Calculated properties

Calculations on HfMgF6 [R-3] (lattice parameters set to MgTiF6 values) with revPBE0+SOC (remark: without LO-TO splitting) yield a highest-frequency Γ mode without LO–TO splitting of 659 cm-1. With HSE06, we obtain for AlWMo [Fmm2] an average DOS within approximately ±0.2 eV of the Fermi level of 0.566 states/eV per atom. Calculations on GaZnTiIn [Pmmm] with r2SCAN yield an electron-phonon coupling parameter of 0.183 and an electron mean free path at room temperature of 16.92 nm. Calculations on Sr2BN2H [R-3m] with PBEsol (remark: without LO-TO splitting) yield a highest-frequency Γ mode without LO–TO splitting of 1747 cm-1. With PBEsol, we obtain for CuPd [R-3m] a cell volume per atom of 13.0 A^3/atom. In experiments on CuPd (Pm-3m), the volume is 13.34 Å³/atom (diffraction). Calculations on In2ZnCl4 [C2/m] with LDA (remark: without LO-TO splitting) yield a highest-frequency Γ mode without LO–TO splitting of 284 cm-1. Calculations on Ga6AsSb5 [Pmm2] with mBJ yield a calculated band-gap energy of 0.69 eV. Calculations on ordered ZnS0.8Te0.2 [I-4m2] with r2SCAN+D3(BJ) yield a static dielectric constant ε0 of 9.0.